DFT results

We ran DFT-PBEsol on In<sub>6</sub>IrTeSe (P-62c) (at the lattice parameters of Sc<sub>6</sub>IrTeSe) and found that its computed band gap is 0.00 eV.
When chalcopyrite CuGaS<sub>2</sub> (I-42d) ((110) biaxial strain, ε<sub>∥</sub> = -3.6%, ε<sub>⊥</sub> = 0) is calculated with DFT (r2SCAN), the computed band gap is 1.65 eV. In the lab, unstrained CuGaS2 (I-42d) shows a band gap of 2.43 eV.
We ran hybrid DFT (HSE06) on Rb<sub>3</sub>Cs<sub>3</sub>Cd<sub>6</sub>AsP<sub>5</sub> (P31m) and found that its computed band gap is 0.86 eV.
We ran hybrid DFT (HSE06) on Sc<sub>4</sub>GaC<sub>2</sub>Pb (P-6m2) and found that its computed band gap is 0.00 eV.
We ran HSEsol on Ni<sub>10</sub>AlGaAs<sub>2</sub> (I4/mmm) and found that its computed band gap is 0.00 eV.
We ran SOGGA11-X on HfPdPb (F-43m) and found that its computed band gap is 1.56 eV.
When Pb<sub>2</sub>HfTiO<sub>6</sub> (P4/mmm) is calculated with GW (G0W0 from HSE06), the computed band gap is 3.47 eV.
We ran r2SCAN0 on Y<sub>2</sub>NbVO<sub>8</sub> (I-4m2) and found that its computed band gap is 6.09 eV.
We ran HSE06+D3(BJ) on SnO (Pmn2<sub>1</sub>) (under biaxial strain of -0.5% in the (100) plane) and found that its computed band gap is 1.80 eV. In experiments on unstrained SnO (P4/nmm), the band gap is 0.7 eV (indirect, optical absorption).
We ran DFT-PBEsol on Na<sub>2</sub>TcFCl<sub>5</sub> (I4mm) and found that its computed band gap is 0.00 eV.
When MgPt<sub>5</sub>Al<sub>4</sub> (P4/mmm) is calculated with hybrid DFT (HSE06), the computed band gap is 0.00 eV.
When Tl<sub>2</sub>NbO<sub>3</sub>F (I4mm) (-1.5% [100] uniaxial strain) is calculated with SCAN+rVV10, the computed band gap is 2.19 eV.
When TiMoCr<sub>2</sub>N<sub>4</sub> (Pmm2) (under 4.5 GPa) is calculated with hybrid DFT (HSE06), the computed band gap is 0.00 eV.
When alpha-PbO (P4/nmm) (under +6.75% shear between [100] and [001]) is calculated with HISS, the computed band gap is 2.15 eV. As measured, unstrained PbO (tetragonal alpha-PbO, P4/nmm) has a band gap of 1.9 eV (optical measurement).
When SrNiPdAlSi (Pma2) is calculated with hybrid DFT (HSE06), the computed band gap is 0.00 eV.
When RbGdTe<sub>2</sub> (R-3m) is calculated with LDA+U+SOC, the computed band gap is 0.63 eV.
When CI<sub>3</sub>F (Pnma) is calculated with PBEsol0, the computed band gap is 3.55 eV.
We ran GW (G0W0 from LDA) on Cd<sub>2</sub>ZnS<sub>2</sub>Se (P3m1) (under 6 GPa) and found that its computed band gap is 1.23 eV.
We ran GW (G0W0 from PBEsol) on BeZnSeTe (Pmm2) and found that its computed band gap is 2.28 eV.
We ran HSE06+D3 on Li4H16Sb3PC4O12 (P1) (on the lattice of Li4H16As3PC4O12) and found that its computed band gap is 5.25 eV.
When NiPt<sub>5</sub>Zn<sub>4</sub> (P4/mmm) is calculated with r2SCAN+rVV10, the computed band gap is 0.00 eV.
When andalusite (Al<sub>2</sub>SiO<sub>5</sub>) (under +3.6% shear between [100] and [001]) is calculated with hybrid DFT (HSE06), the computed band gap is 6.82 eV. In the lab, unstrained Al2SiO5 (andalusite, Pnnm) shows a band gap of 9.2 eV (300 K, normal-incidence specular reflectance).
When ZnAuSb (P63mc) is calculated with DFT-PBEsol, the computed band gap is 0.00 eV.
We ran HISS on Ba2Sc3GaO8 (P3) (on the lattice of Ba2Al3GaO8) and found that its computed band gap is 5.54 eV.